Simulation summary

LiH (lithium hydride) (space group Fm-3m) / DFT (PBEsol) / bulk modulus B0 38 GPa [experiment: bulk modulus 35.7 GPa (NaCl structure)]
K (space group Im-3m), at 4 GPa / DFT (PBEsol) / bulk modulus B0 16 GPa [experiment: K (Im-3m) at ambient pressure: bulk modulus 3.12 GPa (298 K)]
LiC (lithium carbide) (space group Immm) / DFT (PBEsol) / bulk modulus B0 44 GPa [experiment: bulk modulus 39 GPa (powder, synchrotron XRD in a diamond anvil cell)]
YHf2B6 (space group R-3m) / PET-OMAD-S (machine-learned potential) / bulk modulus B0 208 GPa
In2SbP (space group P-4m2) / DFT (PBEsol) / bulk modulus B0 52 GPa
TiN (titanium nitride) (space group Fm-3m), with the lattice vectors of TiC / DFT (LDA) / bulk modulus B0 244 GPa [experiment: unstrained TiN (rock-salt, Fm-3m): bulk modulus 318 GPa]
WSiC2 (space group P6_3mc) / DFT (PBEsol) / bulk modulus B0 235 GPa
cubic Na2S, pressure: 3 GPa / DFT (PBEsol) / bulk modulus B0 42 GPa [experiment: Na2S (antifluorite, Fm-3m) at ambient pressure: bulk modulus 49.4 GPa (isothermal, literature value used as model input)]
rock-salt BaS / DFT (PBE) / bulk modulus B0 42 GPa [experiment: bulk modulus 55.1 GPa (diamond-anvil powder XRD)]
TaVC (tantalum vanadium carbide) (space group P3m1) / DFT (r2SCAN) / bulk modulus B0 250 GPa
AlGa3P4 (aluminum gallium phosphide) (space group P-43m) / DFT (PBEsol) / bulk modulus B0 85 GPa
intermetallic InAuPtSn (space group P3m1) / PET-MAD-S 1.6 (machine-learned potential) / bulk modulus B0 89 GPa
O3-NaCoO2 (space group R-3m) / PET-OMAD-S (machine-learned potential) / bulk modulus B0 152 GPa
body-centered cubic Mo / DFT (PBEsol) / bulk modulus B0 280 GPa [experiment: bulk modulus 272.5 GPa (300 K)]
InGa3P4 (indium gallium phosphide) (space group P-4m2) / PET-OMAD-S (machine-learned potential) / bulk modulus B0 74 GPa
MoTaC2 (space group R3m) / PET-MAD-S 1.6 (machine-learned potential) / bulk modulus B0 226 GPa